Calculated properties

Compound, Symmetry, System, Method, Result, measured
orthorhombic diyttrium tritelluride, Pnma, "gap: HSE06, wavelength: 589, thickness: 500", "an independent-particle absorption spectrum (r2SCAN+rVV10, shifted to HSE06's gap)", theoretical absorption onset relative to the band gap 0.60 eV; variation of the optical absorption onset with polarisation 0.16 eV; abs. coeff. (589 nm) 13.24 per μm; maximum theoretical power conversion efficiency (PCE) of a solar absorber layer 500 nm thick 12.8 %; refractive index at a wavelength of 589 nm 3.51; birefringence at 589 nm 0.119, -
monoclinic FeCH3PO3·H2O, Pc, -, r2SCAN+rVV10, E_form -1.16 eV/atom, -
trigonal calcium magnesium nitride, P-3m1, -, HSE06, theoretical minimum direct band gap 3.26 eV, "band gap = 3.25 eV (powder, optical reflectance)"
hexagonal SrBe3O4, P-62c, -, "diffusion Monte Carlo on cohesion (with LDA's fixed nodes, against r2SCAN)", DMC correction to the cohesive energy -0.18 eV/atom, -
rhombohedral Ag3SeCl, R3, -, HSE06, theoretical energy band gap 1.49 eV, -
orthorhombic ScNi2B2, Cmmm, -, r2SCAN, V/N 10.5 Å³/atom, -
tetragonal magnesium silicofluoride, I4/m, -, r2SCAN0, V/N 11.7 Å³/atom, -
orthorhombic K2AgSb, Cmcm, -, HSE06, net magnetic moment μ 0.00 μ_B/atom, -